Computed values

| formula | space group | case | expt. | method | remark | result |
|---|---|---|---|---|---|---|
| K4RbCsTe2H2 | I4/mmm | ε_[110] = -1.5%, uniaxial | - | GGA-PBEsol | without LO-TO splitting | top optical phonon 856 cm⁻¹ |
| La4Cu2LiZnSi4 | Imm2 | - | - | GGA-PBEsol | - | transverse speed of sound in a polycrystal 2.775 km/s; elastic Debye temperature 331.5 K |
| Mg2YSi2 (magnesium yttrium silicide) | I4/mmm | - | - | r²SCAN | - | volume 20 Å³ per atom |
| Co3PtN | Pm-3m | - | - | BEEF-vdW | - | volume 11 Å³ per atom |
| InGaAs2 | I-42d | - | - | optB88-vdW | doubtful: it includes the strain energy of another functional's geometry | energy of formation -0.3 eV per atom |
| Pt-Cu-Al compound Pt2CuAl | Cmmm | - | - | GAM | - | volume 14 Å³ per atom |
| tetra-auricupride (CuAu) | - | ε_[001] = -0.8%, uniaxial | - | N12 | - | density of states within about 0.2 eV of the Fermi level 0.285 states/eV per atom |
| Fe2YGeSi | I4mm | -0.75% (001) biaxial strain | - | mBEEF | doubtful: it relaxed to a cell whose proportions differ from the given one's by over 8% | volume 16 Å³ per atom |
| Pt2B (platinum boride) | I4/mcm | cell parameters taken from Co2B | - | r²SCAN | - | density of states within about 0.4 eV of the Fermi level 0.296 states/eV per atom; highest zone-centre vibration of the computed cell 705.8 cm⁻¹ |
| Sc-Ta compound ScTa5 | Cmmm | - | - | r²SCAN | - | volume 19 Å³ per atom |
| B20 RhGe | - | - | RhGe (Pnma): volume = 15.01 Å³/atom (diffraction) | rMS-RPBEl | - | volume 14 Å³ per atom |
| Pt-Ag compound Pt7Ag | Fm-3m | cell parameters taken from Pt7Ni | - | PET-OMat-S (machine-learned potential) | without LO-TO splitting | top optical phonon 222 cm⁻¹ |
| ZnPd5As (zinc palladium arsenide) | P4/mmm | - | - | MACE-MPA-0 (machine-learned potential) | - | energy of formation -0.4 eV per atom |
| RbKSSe | P3m1 | - | - | PET-OMat-S (machine-learned potential) | - | volume 36 Å³ per atom |
| ZrSb2 (zirconium antimonide) | I4/mcm | - | - | LDA+SOC | - | density of states within about 0.2 eV of the Fermi level 0.233 states/eV per atom |
| Mg2Ba2Sb2O | P6_3/mmc | - | - | r²SCAN | - | computed band gap 1.2 eV |
| Ba5Bi2O2 (barium bismuth oxide) | P4/mmm | - | - | LDA | - | volume 32 Å³ per atom |
| Sc2AsPS8 | P1 | - | - | r2SCAN+D3(BJ) | - | energy of formation -1.1 eV per atom |
| TaMoAs2 (tantalum molybdenum arsenide) | Imm2 | -1% (100) biaxial strain | - | GGA-PBEsol | - | resistivity at 300 K 25 μΩ cm |
| Al3InAsSb3 | Amm2 | - | - | HSE06 | - | computed smallest direct gap 1.023 eV |
| HfTaCu | I4mm | - | - | HSE06 | doubtful: it includes the strain energy of another functional's geometry | energy of formation 0.1 eV per atom |
| SnSi11 | P3m1 | on the lattice of GeSi11 | - | GGA-PBEsol | - | computed band gap 0.0 eV |
| ordered ZnSe0.25Te0.75 | P3m1 | - | - | evGW@r2SCAN | - | computed band gap 2.0 eV |
| AgHg2GaSe4 (silver mercury gallium selenide) | I-42m | - | - | SOGGA | - | volume 26 Å³ per atom |